Computed values

compound, symmetry, system, experimental value, functional, remark, low-frequency dielectric constant
trigonal Zn₂SSe, P3m1, "+1.5% biaxial strain in (0001), no Poisson relaxation", -, LDA, -, 10
orthorhombic calcium chloride, Pnnm, (010) in-plane biaxial strain of -1.2%, "unstrained CaCl2 (deformed rutile, Pnnm): static permittivity = 10.5", PBE, doubtful: the cell may not be fully relaxed, 7
SnGe2Si3N8, Pm, at 10 GPa, -, PBEsol, -, 12
PbSb2O6-type SrSb2O6, P-31m, -2.4% biaxial strain in the (0001) plane, -, PBE, -, 9
monoclinic InGa₄AlN₆, Cm, -, -, PBE, -, 11
vacancy-ordered double perovskite rubidium hexachlorostannate, Fm3̄m, uniaxially strained by +1.5% along [110], -, r2SCAN, -, 7
ScAl3N4, Pm-3m, at 8 GPa, "Al0.75Sc0.25N (wurtzite, P63mc): static permittivity = 12.5 (film, along c, impedance spectroscopy)", r2SCAN, -, 29
zincblende aluminum arsenide, -, uniaxially strained by +1.5% along [001], "unstrained AlAs (F-43m): static permittivity = 10.06 (300 K, derived from the measured refractive index)", PBE+D3(BJ), -, 11